Computed values

Task: estimate the PBEsol result for Ag4Hg2Sn2SeS3Te4 (Cm) (at 2 GPa).
Answer: lattice constant a 11.84 Å, lattice constant b 8.728 Å, lattice constant c 8.407 Å, density 6.710 g/cm³, mean distance to the nearest neighbour 2.525 Å and shortest distance from Ag to its first shell of neighbours 2.428 Å

Q: What does r²SCAN give for TiIr (P4/mmm) (+0.8% uniaxial strain along [110])?
A: The lattice constant a is 2.926 Å, the lattice constant c is 3.481 Å, the density is 13.38 g/cm³, the mean distance to the nearest neighbour is 2.694 Å, the shortest distance from Ti to its first shell of neighbours is 2.694 Å and the longest distance from Ti to its first shell of neighbours is 2.926 Å.
When unstrained TiIr (tetragonally distorted CsCl type, P4/mmm) is measured, a = 2.915, c = 3.468 Å.

Task: estimate the r²SCAN result for Al3 Ge1 Ir1 Sn1 Y3 (P-6, No. 174) (-1.5% uniaxial strain along [11-20]).
Answer: lattice constant a 7.104 Å, lattice constant c 4.279 Å, density 6.554 g/cm³, mean distance to the nearest neighbour 2.760 Å, shortest distance from Ge to its first shell of neighbours 2.772 Å and longest distance from Ge to its first shell of neighbours 2.994 Å

Task: estimate the HSE06+D3 result for perfluoropentacene (P2$_1$/c, No. 14) (-3% biaxial strain in the (010) plane).
Answer: lattice constant a 14.95 Å, lattice constant b 4.770 Å, lattice constant c 11.25 Å, density 2.197 g/cm³, mean distance to the nearest neighbour 1.345 Å and shortest distance from F to its first shell of neighbours 1.325 Å
In experiments on C22F14 (P21/c), a = 15.51, b = 4.49, c = 11.449 Å (single crystal, single-crystal diffraction, on the paper's own axes).

Q: What does HSE06+D3 give for C2 N4 O4 Te3 (C2/c, No. 15)?
A: The lattice constant a is 14.36 Å, the lattice constant b is 9.144 Å, the lattice constant c is 9.192 Å, the density is 3.564 g/cm³, the mean distance to the nearest neighbour is 1.506 Å and the β of the conventional cell is 125.5 °.

Q: What does r²SCAN give for Co1 Ni1 Pd2 Si4 (Pm, No. 6) (-1% biaxial strain in the (001) plane)?
A: The lattice constant a is 7.904 Å, the lattice constant b is 3.292 Å, the lattice constant c is 8.081 Å, the density is 7.025 g/cm³, the mean distance to the nearest neighbour is 2.319 Å and the shortest distance from Ni to its first shell of neighbours is 2.284 Å.

Task: estimate the PBEsol result for Al1 Fe5 Ga2 (I4/mmm, No. 139) (no spin).
Answer: lattice constant a 3.945 Å, lattice constant c 11.41 Å, density 8.338 g/cm³ and mean distance to the nearest neighbour 2.420 Å

Q: What does r²SCAN give for Ga6 Sr1 (P4/mmm, No. 123)?
A: The lattice constant a is 4.335 Å, the lattice constant c is 7.757 Å, the density is 5.764 g/cm³ and the mean distance to the nearest neighbour is 2.596 Å.

Task: estimate the r²SCAN result for La3CuSnSe7 (P63) (+2% biaxial strain in the (0001) plane).
Answer: lattice constant a 10.98 Å, lattice constant c 6.230 Å, density 5.878 g/cm³, mean distance to the nearest neighbour 2.600 Å, shortest distance from Cu to its first shell of neighbours 2.389 Å and longest distance from Cu to its first shell of neighbours 2.389 Å
In the lab, unstrained La3CuSnSe7 (hexagonal, P63) shows a = 10.721, c = 6.277 Å and a density of 6.1208 g/cm³ (calculated from X-ray cell).

Task: estimate the r²SCAN result for Au3 In3 Ni3 Pd1 (P3m1, No. 156) (-0.8% biaxial strain in the (0001) plane).
Answer: lattice constant a 4.290 Å, lattice constant c 10.73 Å, density 11.82 g/cm³, mean distance to the nearest neighbour 2.584 Å, shortest distance from Pd to its first shell of neighbours 2.588 Å and longest distance from Pd to its first shell of neighbours 2.924 Å

Q: What does r2SCAN+D3(BJ) give for C$_3$H$_5$N$_3$O$_8$ (Cmc2$_1$, No. 36) (-0.5% biaxial strain in the (001) plane)?
A: The lattice constant a is 13.90 Å, the lattice constant b is 9.405 Å, the lattice constant c is 5.746 Å, the density is 1.866 g/cm³, the mean distance to the nearest neighbour is 1.178 Å and the shortest distance from C to its first shell of neighbours is 1.087 Å.
When C3H5N3O8 (Cmc21) is measured, a = 14.046, b = 9.607, c = 5.903 Å (293 K, diffraction, on the paper's own axes).

Task: estimate the r²SCAN result for Al2 Co3 (R-3m, No. 166) (+0.8% uniaxial strain along [0001]).
Answer: lattice constant a 4.937 Å, lattice constant c 18.32 Å, density 5.946 g/cm³, mean distance to the nearest neighbour 2.468 Å, shortest distance from Al to its first shell of neighbours 2.468 Å and longest distance from Al to its first shell of neighbours 2.611 Å

Task: estimate the r²SCAN result for Ni5Pd (P4/mmm) (spins ferromagnetic).
Answer: lattice constant a 2.550 Å, lattice constant c 10.46 Å, density 9.759 g/cm³ and mean distance to the nearest neighbour 2.462 Å

Task: estimate the HSE06 result for Y3ScO6 (R-3) (at 4 GPa).
Answer: lattice constant a 9.354 Å, lattice constant c 10.85 Å, density 4.942 g/cm³, mean distance to the nearest neighbour 2.133 Å, shortest distance from Sc to its first shell of neighbours 2.087 Å and longest distance from Sc to its first shell of neighbours 2.124 Å

Task: estimate the r²SCAN result for NbVN2 (Pmm2) (+0.5% uniaxial strain along [010]).
Answer: lattice constant a 2.768 Å, lattice constant b 2.874 Å, lattice constant c 4.915 Å, density 7.298 g/cm³, mean distance to the nearest neighbour 2.132 Å and shortest distance from N to its first shell of neighbours 2.107 Å

Q: What does HSE06 give for Sn3Mg2Se2Te3 (Immm) (-0.75% biaxial strain in the (001) plane)?
A: The lattice constant a is 4.179 Å, the lattice constant b is 6.148 Å, the lattice constant c is 21.48 Å, the density is 5.690 g/cm³, the mean distance to the nearest neighbour is 2.894 Å and the shortest distance from Te to its first shell of neighbours is 2.988 Å.